Computed values

PBEsol gives Al3P2Sb (I-4m2) (on the lattice of Al3P2As) (remark: without LO-TO splitting) a highest zone-center phonon frequency of 456 cm-1.

HSE06 predicts that tetragonal Cs2SrF4 (cesium strontium fluoride) (I4/mmm) has a volume of 24 Å³/atom.

r2SCAN-L predicts that monoclinic TiHfSe2Te2 (P2/m) (-2% uniaxial strain along [010]) has a density of states within about 0.2 eV of the Fermi level of 0.246 states/eV per atom.

When unstrained Ni3Mn (Pm-3m) is measured, the volume is 11.60 Å³/atom (diffraction). MEAM (force field) predicts that L12 Ni3Mn (Pm-3m) (+1.6% biaxial strain in the (001) plane) has a volume of 11 Å³/atom.

SOGGA11 predicts that monoclinic Na2AcBiSe4 (sodium actinium bismuth selenide) (P2/m) has a volume of 29 Å³/atom.

PET-OMat-S (machine-learned potential) predicts that hexagonal TiPdSi (titanium palladium silicide) (P63mc) has a volume of 15 Å³/atom.

PBEsol predicts that Mg2Hg2ZnS5 (R3m) has a formation energy of -0.8 eV/atom.

Measurements on unstrained K2ThCu2S4 (C2/m) find an optical gap of 2.17 eV (at an unstated temperature, by optical spectroscopy). HSE06 gives monoclinic K2ThCu2S4 (potassium thorium copper sulfide) (C2/m) (+0.5% biaxial strain in the (100) plane) a computed band gap of 2.0 eV.

rigid-ion Morse (force field) predicts that orthorhombic silica (SiO2) (Pna21) (remark: doubtful) has a lowest optical phonon at the zone centre (negative if imaginary) of -43.74 cm⁻¹.

HSEsol predicts that tetragonal Ir-Rh-Pt compound Ir2RhPt (I-4m2) has a density of states within about 0.2 eV of the Fermi level of 0.775 states/eV per atom and a mean Fermi velocity of 5.954 10⁵ m/s.

LAK gives tetragonal Zr-Fe-Rh compound Zr3FeRh2 (P4/mmm) a net magnetic moment of 0.2 μB/atom.

PET-OMAD-S (machine-learned potential) predicts that tetragonal SnCdNaTlS4 (I-4) has a lowest optical phonon at the zone centre (negative if imaginary) of 35.44 cm⁻¹.

HSE06 gives tetragonal HfTa2N (hafnium tantalum nitride) (P4/nmm) (at 6 GPa) a computed band gap of 0.0 eV.

PET-OMAD-S (machine-learned potential) predicts that famatinite-type Cu3AsSe4 (+1.6% uniaxial strain along [001]) (remark: without LO-TO splitting) has a highest zone-center phonon frequency of 224 cm-1.

PET-OMAD-S (machine-learned potential) predicts that orthorhombic Al4NP3 (Amm2) (+0.75% biaxial strain in the (001) plane) has an energy relative to the unstrained cell of 0.808 meV/atom and a mean in-plane stress, positive in tension of 0.990 GPa.

HISS+SOC gives tetragonal lithium orthoniobate (Li3NbO4) (I4/mmm) a computed smallest direct gap of 3.454 eV.

PBEsol predicts that orthorhombic Si3C (Pmn21) (-1.5% biaxial strain in the (100) plane) has a volume of 14 Å³/atom.

PBEsol predicts that cubic Ca6GeO8 (Fm-3m) has a lowest optical phonon at the zone centre (negative if imaginary) of 131.0 cm⁻¹, a mean lattice thermal conductivity at 300 K of 8.311 W/(m K), a mean lattice thermal conductivity at 300 K with a single isotope of each element of 8.391 W/(m K), a mean electronic relative permittivity of 3.654, a long-wavelength refractive index (mean over directions) of 1.911 and a birefringence (extraordinary less ordinary index) of 0.000.

optPBE-vdW predicts that rhombohedral GePb5C2 (R3m) has a formation energy of 0.8 eV/atom.

LDA gives tetragonal AgZnBiO4 (silver zinc bismuth oxide) (I-4) (remark: doubtful: it relaxed to a cell whose proportions differ from the given one's by over 8%) a density of states within about 0.2 eV of the Fermi level of 0.251 states/eV per atom.

HSE06 predicts that rhombohedral K2PbHgCl6 (potassium lead mercury chloride) (R3) has a formation energy of -1.4 eV/atom.

r²SCAN predicts that rhombohedral BeCd2ZnS4 (beryllium cadmium zinc sulfide) (R3m) (+1.2% uniaxial strain along [11-20]) has an energy relative to the unstrained cell of 0.561 meV/atom and a uniaxial stress, positive in tension of 0.707 GPa.

LDA predicts that tetragonal Be4ZnSe2Te3 (I-4m2) (remark: doubtful: it includes the strain energy of another functional's geometry) has a formation energy of -0.5 eV/atom.

TM gives orthorhombic Al4InSbAs4 (Imm2) (+1.5% biaxial strain in the (001) plane) a volume of 25 Å³/atom.

r²SCAN gives Ta4CuNiAl4 (Amm2) (remark: without LO-TO splitting) a highest zone-center phonon frequency of 356 cm-1.

r²SCAN predicts that cubic Nb-Cu compound NbCu3 (Pm-3m) has a lowest optical phonon at the zone centre (negative if imaginary) of 90.87 cm⁻¹.

In the lab, NdCuSi (P63/mmc) shows a volume of 20.01 Å³/atom (diffraction). MACE-MPA-0 (machine-learned potential) gives NdCuSi (P63/mmc) a volume of 20 Å³/atom.

HSE06 gives hexagonal WGeSi (P-62m) a computed band gap of 0.0 eV.

r²SCAN predicts that cubic Hf3SnO8 (hafnium tin oxide) (P-43m) has a density of 9.899 g/cm³, a mean distance to the nearest neighbour of 2.055 Å, a lattice constant a of 5.082 Å and a mean distance from the Sn site to its 4 nearest neighbours of 1.974 Å.

r²SCAN gives hexagonal Ca-Al-Cd compound Ca3Al4Cd2 (P-62m) a density of 3.574 g/cm³, a mean distance to the nearest neighbour of 2.923 Å, a lattice constant a of 7.664 Å, a lattice constant c of 4.138 Å and a mean distance from the Cd site to its 9 nearest neighbours of 3.078 Å.

r²SCAN predicts that monoclinic Ca4ZnCuO6 (calcium zinc copper oxide) (C2/m) has a lowest optical phonon at the zone centre (negative if imaginary) of 65.10 cm⁻¹.

HSE06 predicts that rhombohedral AlGa2B6 (aluminum gallium boride) (R-3m) has a density of states within about 0.4 eV of the Fermi level of 0.122 states/eV per atom, a shear modulus (Hill average) of 82.76 GPa, a Young's modulus (Hill average) of 214.5 GPa, an energy of mixing from AlB2 and GaB2 in the P6/mmm structure of 13.19 meV/atom and a Poisson's ratio (Hill average) of 0.296.